Compound & Symmetry & System & experiment & Method & Remark & Result \\
\hline
Zn4H2SCl4 & I-4 & - & - & HSE06 & - & calculated E_g 5.14 eV \\
Bi3Hf3PbTa & R3, #146 & - & - & r2SCAN & - & elastic shear modulus 44 GPa; E 117 GPa \\
Cu2Al2TeSe3 & C2 & - & - & HSE06 & - & ε(0) 8.6 \\
vasilite (Pd16S7) & - & - & superconducting temperature = 1.63 K (cubic, nominal Pd2.2S) & isotropic Eliashberg theory in r²SCAN & - & superconducting critical temperature T_c (isotropic Migdal–Eliashberg, r2SCAN) 1.5 K \\
LiGaSiSe4 & I-4 & - & - & r²SCAN+rVV10 & - & ΔH_f -0.81 eV atom⁻¹ \\
BeO4Y2 & Pnma, #62 & - & - & r2SCAN & - & ε(0) 13.0 \\
BaGeRb2Te4 & P2_13, #198 & - & - & r²SCAN+rVV10 & - & mass per unit volume 4.59 g/cm3; energy above the convex hull of competing phases 54 meV atom⁻¹; cohesive energy (E_coh) 3.30 eV atom⁻¹ \\
Ba3NTe & Pm-3m, #221 & - & - & r²SCAN+rVV10 & - & reflectivity difference ΔR between polarisations at λ = 555 nm 0 points \\
F2OSn & C2/c, #15 & - & - & r2SCAN & - & atomic volume 13.6 Å³/atom \\
AsRuSe & P2_1/c, #14 & - & - & r²SCAN+rVV10 with the gap of HSE06, with independent particles & - & film extinction coefficient at 365 nm 2.13; optical constant n of the film at a wavelength of 365 nm 4.86 \\
Li14Mg4Cd2ZnSi7Te28 & I-4 & - & - & r2SCAN & - & atomic volume 30.7 Å³/atom \\
O9Rb4Re2 & C2/c, #15 & - & - & r²SCAN0 & - & ε(0) 6.8 \\
Mg4RhZn & I422, #97 & - & - & r2SCAN & - & mass per unit volume 3.98 g/cm3; cohesive energy (E_coh) 2.59 eV atom⁻¹; N(E_F) 0.535 per eV per atom \\
Zr2Rh6B & Fm-3m & - & - & r²SCAN, quasi-harmonic to first order & - & average linear CTE at 300 K (r2SCAN) 7.6 ppm/°C; average linear thermal expansion coefficient from 300 to 1000 K calculated with r2SCAN 8.2 ppm/°C; thermodynamic Gruneisen parameter γ_th at T = 300 K from the r2SCAN meta-GGA 2.01; constant-volume thermal pressure coefficient at 300 K from the r2SCAN functional 5.30 MPa/K \\
In2PdRh & Fm-3m, #225 & - & - & r²SCAN+rVV10 & - & bulk modulus K 160 GPa \\
BaGaMgNaS4 & I-4, #82 & - & - & r2SCAN & - & electronic contribution to the dielectric constant 4.40; frequency of the lowest-lying optic mode at the zone centre 92 cm^-1; maximum phonon frequency ω_max at Γ (with NAC) 411 cm^-1; mean wavenumber of the polar vibrational modes 137 cm^-1 \\
AlGaO3 & Cc, #9 & - & - & r2SCAN & without LO-TO splitting & highest phonon wavenumber at q = 0 (without LO–TO splitting) 973 cm^-1 \\
bismuth(III) telluride (Bi2Te3) & P-3m1, #164 & - & Bi2Te3 (R-3m): volume = 33.95 Å³/atom (diffraction) & vdW-DF-cx & - & atomic volume 34.8 Å³/atom \\
dolomite-type barium titanium borate & R-3, #148 & - & - & r2SCAN & - & elastic shear modulus 47 GPa; E 124 GPa \\
Au3CuSi2Te8Zn2(001) & P2, #3 & - & - & r2SCAN & - & surface formation energy 0.18 J/m2 \\
In5S4Se2 & R-3m, #166 & - & - & r2SCAN & - & elastic shear modulus 13 GPa; E 35 GPa \\
CdCsF6Ga & Pnma, #62 & temperature: 300 & - & Boltzmann equation in r²SCAN & - & r2SCAN average phonon linewidth-to-frequency ratio at 300 K 8.7 % \\
Hf3OS5 & P2_1/m, #11 & - & - & r²SCAN+rVV10 & - & elastic shear modulus 29 GPa; E 73 GPa \\
S6SbY6 & R-3, #148 & - & - & r2SCAN & - & elastic shear modulus 47 GPa; E 116 GPa \\